Computed values

compound  symmetry  case  theory  estimated energy of the first Ce³⁺ 4f–5d absorption band [eV]
AlCaHfLaO6  P2_1, no. 4  -  r2SCAN+U ΔSCF, scaled to measurement  4.14
CaN2Si  I-42d, no. 122  -  PBEsol ΔSCF, scaled to measurement  2.58
GdLiN4Si2  Pc, no. 7  -  r2SCAN+U ΔSCF, scaled to measurement  3.03
Be2O7SiY2  P2_1, no. 4  site: Y1  PBEsol ΔSCF, scaled to measurement  3.11